Computed values

r²SCAN+rVV10 predicts that InGe2SbTe5 [P3m1] has a V/N of 30 A^3/atom.
r²SCAN+rVV10 predicts that Y8ZrN6 [R-3] has a V/N of 18 A^3/atom.
r²SCAN+D4 predicts that As2Te2S [R-3m] has a V/N of 26 A^3/atom.
r²SCANh gives TiBe8Sn7As16 [I-4] a V/N of 22 A^3/atom.
r²SCAN+rVV10 gives Mg4Se3S [R3m] a V/N of 25 A^3/atom.
r²SCANh predicts that La12TaSb3O28 [C2/m] has a V/N of 15 A^3/atom.
r²SCAN+rVV10 predicts that Ag3NSeO3 [R3c] has a V/N of 15 A^3/atom.
PBEsol predicts that YZrSb [I4/mmm] has a V/N of 24 A^3/atom.
r2SCAN predicts that ErCoGa [Pnma] has a V/N of 18 A^3/atom. As measured, it has a volume of 17.64 Å³/atom (diffraction).
r2SCAN gives ZrTa9Si6N2 [Amm2] (non-spin-polarized) a V/N of 15 A^3/atom.
r²SCAN+rVV10 gives MgGa2SiN4 [Pmn21] a V/N of 11 A^3/atom.
HSE06 gives Ba8Bi4O17 [Cm] a V/N of 18 A^3/atom.